Simulation summary

With DFT-r2SCAN, we obtain for neutral V_Sc in tetragonal In3 Sc2 Sr1 (No. 123) (24-atom cell, from the pure elements) a formation energy of 1.06 eV.

Calculations on MgZr3C2 (P63/mmc) with DFT (LDA) yield an average DOS within approximately ±0.4 eV of the Fermi level of 0.584 states/eV per atom.

Calculations on a neutral Ba vacancy in Ba2Ga7Sn (P-4m2) (30-atom cell, from the pure elements) with DFT-PBEsol yield a formation energy of 3.08 eV.

Calculations on the (110) face of orthorhombic Ag1 Ca2 N1 (No. 63) (10.4 Å film) with DFT-HSE06 (remark: doubtful: it includes the strain energy of another functional's geometry) yield a surface energy of 1.12 J m⁻².

With r²SCAN+SOC, we obtain for the (010) face of monoclinic Ag5 Se6 Sn1 (No. 12) (11.6 Å film) an E_vac − E_F of 5.03 eV.

With CHGNet 0.3.0 (machine-learned potential), we obtain for Mg4B15Ge (P1) (far pair) (remark: doubtful: the cells may differ in a second way, such as a distortion that only some of them made, so their differences needn't come from the stated change) a pairwise interaction energy ΔE_int (positive = repulsive) of -1.223 eV.

With optPBE-vdW, we obtain for tetragonal Ge2 Hf1 Ti2 (No. 127) an average DOS within approximately ±0.2 eV of the Fermi level of 0.804 states/eV per atom.

Calculations on the (010) face of monoclinic Hf2 Ni1 Si2 (No. 12) (3.8 Å film) with DFT-PBEsol yield a surface energy of 2.51 J m⁻².

With DFT-r2SCAN, we obtain for neutral In_Al in monoclinic Al1 Ga2 In1 S6 (No. 15) (40-atom cell) an average displacement of first-nearest-neighbor atoms away from the defect site of 0.147 Å and a maximum change in position of a host atom of 0.184 Å.

With DFT-PBEsol, we obtain for monoclinic Hg8 S1 Se3 Te4 (No. 5) an energy of mixing ΔE_mix (reference states: Hg2SeTe and Hg2STe, both in space group I-42d) of 0.993 meV/atom.

Calculations on the (110) face of orthorhombic Al5 Cu1 (No. 47) (4.5 Å film) with DFT-PBEsol yield a surface energy of 0.99 J m⁻².

Calculations on MgZrSe2 (P63/mmc) with DFT-PBEsol yield a formation energy of -1.30 eV per atom.

Calculations on neutral V_Ge in monoclinic Ge2 Mo2 Ru3 Si3 (No. 10) (30-atom cell, from the pure elements) with r²SCAN+rVV10 (remark: doubtful: it includes the strain energy of another functional's geometry) yield a formation energy of 0.84 eV.

Calculations on the (100) face of tetragonal Cu1 Ga1 O3 S1 Sr2 (No. 129) (7.7 Å film) with HSE12 yield a computed E_g of 1.59 eV. Experimentally, bulk Cu1 Ga1 O3 S1 Sr2 (P4/nmm) has a band gap of 2.43 eV (powder, diffuse reflectance).

Calculations on cubic Ba3 Ga4 Ru4 (No. 217) with DFT-PBEsol yield a Voigt–Reuss–Hill shear modulus of 29.29 GPa, a VRH Young's modulus of 77.92 GPa, a single-crystal elastic constant C11 of 101.0 GPa, a single-crystal elastic constant C12 of 64.20 GPa and a single-crystal elastic constant C44 of 39.97 GPa.

With DFT-HSE06, we obtain for hexagonal Cu1 Hf1 Zn1 (No. 187) (remark: doubtful: it includes the strain energy of another functional's geometry) a formation energy of -0.12 eV per atom.

Calculations on orthorhombic Ge1 Hf3 Si1 Ta1 (No. 39) with DFT-HSE06 yield a computed E_g of 0.00 eV.

Calculations on hexagonal Fe3 Si1 V2 (No. 194) with DFT-PBEsol yield a total magnetic moment per atom of 0.76 μ_B/atom.

Calculations on neutral Se_Mo (site 3 of 4) in monoclinic Mo4 Se5 Te3 (No. 6) (24-atom cell) with DFT-HSE06 yield a computed gap between the highest occupied and lowest unoccupied levels of 0.000 eV.

Calculations on the (001) face of cubic CmAs (No. 225) (11.6 Å film) with DFT-PBEsol yield an average DOS within approximately ±0.2 eV of the Fermi level of 0.176 states/eV per atom and a largest on-site spin moment of 6.663 Bohr magnetons.

Calculations on hexagonal Ca1 Ni1 Si2 (No. 194) with DFT-r2SCAN yield a mean atomic volume of 17.2 A^3/atom.

With SevenNet-l3i5 (machine-learned potential), we obtain for monoclinic Al1 As2 Ga2 P1 (No. 12) a Voigt–Reuss–Hill shear modulus of 26.79 GPa, a VRH Young's modulus of 71.72 GPa, an energy of mixing ΔE_mix (reference states: Al3PAs2 and Ga3PAs2, both in space group Immm) of -7.373 meV/atom, a Poisson's ratio (Hill) of 0.339, a polycrystalline longitudinal elastic wave velocity v_l of 4.588 km s⁻¹ and a S-wave velocity of the polycrystalline material of 2.267 km s⁻¹.

Calculations on neutral V_Se in tetragonal Ag1 Pd7 Se2 (No. 139) (30-atom cell) with DFT-r2SCAN (remark: doubtful: the average over energy may be far from the value at the Fermi level itself, and can even change the other way) yield an average DOS within approximately ±0.4 eV of the Fermi level of 0.601 states/eV per atom.

Calculations on the (001) face of orthorhombic Ge1 Si1 (No. 51) (16.6 Å film, hydrogen-capped) with DFT-HSE06 yield an ionisation energy of 4.88 eV.